Simulation summary

[GGA-PBEsol] monoclinic Sc₆PAs₅ (C2/m): calculated bandgap energy = 0.0 eV
[DFT-LDA] cubic tantalum phosphide (TaP) (Fm-3m): E_form = -0.5 eV atom⁻¹
[PET-OMat-S (machine-learned potential)] trigonal FeCoSi (P3m1), ε_biax = +1% in the (11-20) plane: mean atomic volume = 11 Å^3/atom
[GGA-PBEsol] orthorhombic FeCoPtMn₅ (Pmm2) (remark: doubtful): magnetic moment per atom = 0.2 μB/atom
[MS-B86bl] monoclinic ZrTaAg₈ (C2/m): E_form = 0.1 eV atom⁻¹
[MACE-MPA-0 (machine-learned potential)] cubic LiZrIrSi (F-43m): longitudinal wave velocity of the polycrystalline aggregate = 5.933 km/s, polycrystalline shear wave velocity = 3.010 km/s, Debye temperature ΘD from the average sound velocity = 408.9 K
[r2SCAN+D3(BJ)] SbPS (P4/nmm): average DOS within approximately ±0.2 eV of the Fermi level = 0.237 states/eV per atom
[r2SCAN meta-GGA] orthorhombic tantalum(V) nitride (Ta₃N₅) (Cmcm), ε_[100] = +1.5%, uniaxial: hole effective mass (harmonic mean over directions) = 0.570 mₑ, strain energy = 2.435 meV atom⁻¹, longitudinal stress in uniaxial tension (+) or compression (−) = 4.224 GPa
[GGA-PBEsol] tetragonal PuIn₃ (P4/mmm), ε_biax = +1.6% in the (001) plane (remark: not the ground state): average DOS within approximately ±0.4 eV of the Fermi level = 2.041 states/eV per atom, max. atomic spin moment ms = 5.146 Bohr magnetons, strain energy = 3.618 meV atom⁻¹, average in-plane stress (tensile positive) = 1.536 GPa
[HSE06 hybrid DFT] monoclinic LiFeBr₂I₂ (C2), ε_biax = -1.5% in the (001) plane: mean atomic volume = 39 Å^3/atom
[WC] tetragonal Ru₃PtNiAl₅ (P4mm), applied [001]–[100] shear of +4.5%: average DOS within approximately ±0.2 eV of the Fermi level = 0.429 states/eV per atom
[optB88-vdW] cubic HfFe₄Ag (F-43m): magnetic moment per atom = 1.3 μB/atom
[PET-OMat-S (machine-learned potential)] tetragonal Ru₂CoPt₄Ti (P4/mmm) (remark: not the ground state): bulk modulus K = 231 GPa
[HSE06 hybrid DFT] orthorhombic Mg₂PN₃ (Cmc2₁), ε_[001] = +1.5%, uniaxial: mean atomic volume = 11 Å^3/atom; vs experiment: unstrained Mg2PN3 (Cmc21): volume = 10.87 Å³/atom (diffraction)
[HSE06 hybrid DFT] monoclinic Cd₄SnSTe₂Se₂ (C2/m): calculated bandgap energy = 0.0 eV
[PET-OMat-S (machine-learned potential)] tetragonal Ta₂Ir₁₂AlGa (I4/mmm): mean atomic volume = 15 Å^3/atom
[HSE06 hybrid DFT] LN-type zinc metastannate, ε_[1-100] = +1.2%, uniaxial: calculated bandgap energy = 3.1 eV; vs experiment: unstrained ZnSnO3 (R3c): band gap = 3.4 eV
[r2SCAN meta-GGA] Mn2V3Pt2Ni3 (P4/mmm) (remark: doubtful): average DOS within approximately ±0.2 eV of the Fermi level = 0.640 states/eV per atom, degree of spin polarisation around EF = -2.56 %, modulus of rigidity (Hill average) = 82.09 GPa, Young's modulus E in the Hill approximation = 213.4 GPa, elastic stiffness constant C11 = 316.0 GPa, elastic stiffness constant C12 = 35.51 GPa
[HSE06 hybrid DFT] orthorhombic PbSnS₂ (Amm2), ε_biax = -0.5% in the (001) plane (remark: doubtful): hole effective mass (harmonic mean over directions) = 0.209 mₑ
[PBEsol+D3(BJ)] tetragonal SrCu₂SiS₄ (P-42c): calculated bandgap energy = 0.7 eV; vs experiment: SrCu2SiS4 (trigonal): band gap = 3.4 eV
[r2SCAN meta-GGA] monoclinic gallium sesquisulfide (Ga₂S₃) (Cm): conduction-band effective mass = 0.35 mₑ
[GGA-PBEsol] γ-ZrH (P42/mmc): lowest zone-center optical phonon frequency (negative if imaginary) = 144.4 1/cm
[r2SCAN meta-GGA] orthorhombic LaBiSc₂O₆ (Pmn2₁) (remark: doubtful): conduction-band effective mass = 1.14 mₑ
[r2SCAN meta-GGA] TaFeGa5 (P4/mmm): calculated bandgap energy = 0.0 eV
[SCAN] trigonal Ga₂Al₂PAs₃ (P3m1), +2% axial strain along [0001] at fixed cross-section (remark: doubtful): conduction-band effective mass = 0.09 mₑ
[BEEF-vdW] hexagonal TaW₂ (P6₃/mmc): average DOS within approximately ±0.4 eV of the Fermi level = 0.823 states/eV per atom
[PBEsol+DMFT] trigonal HfVS₂Se₂ (P-3m1): largest lasting magnetic moment of any d shell in the paramagnetic regime = 0.882 Bohr magnetons, highest instantaneous on-site magnetic moment of the d electrons = 1.981 Bohr magnetons, mass enhancement factor = 1.863
[GGA-PBEsol] rhombohedral Mg₄Pd₃Cd (R-3m): bulk modulus K = 89 GPa
[r2SCAN meta-GGA] triclinic CaNbVO₆ (P-1), P-1 ordered phase, 67% dissimilar pairs (remark: doubtful: two programs disagree under PBEsol): 589 nm reflectivity = 16.68 %, 193 nm extinction coefficient = 1.212
[DD-RSH-CAM] Ba2SrCl6 (P-62m), on the lattice of Ba2SrBr6: calculated bandgap energy = 7.3 eV
[HSE06 hybrid DFT] full-Heusler MnCo₂Al (remark: doubtful): modulus of rigidity (Hill average) = 72.46 GPa, Young's modulus E in the Hill approximation = 172.2 GPa, elastic stiffness constant C11 = 146.3 GPa, elastic stiffness constant C12 = 64.82 GPa, elastic stiffness constant C44 = 106.5 GPa, isotropic Poisson ratio (VRH) = 0.188
[GAM] monoclinic Nb₃Cu₂Al₄ (C2/m): average DOS within approximately ±0.2 eV of the Fermi level = 0.539 states/eV per atom